DFT results

compound	symmetry	system	experiment	functional	result
chalcopyrite CuTlSe2 (110)	-	6.2 Å film	-	PBEsol	E_vac − E_CBM 4.74 eV
WMoS2Se2	P-3m1	Bi_W, 1 in 6	WMoS2Se2 (alloy, P63/mmc): optical gap 1.74 eV (nanostructure, UV-Vis absorbance)	PBE+D3(BJ)	calculated energy gap between occupied and unoccupied states 0.000 eV; calculated width of the largest electronic gap close to EF 0.203 eV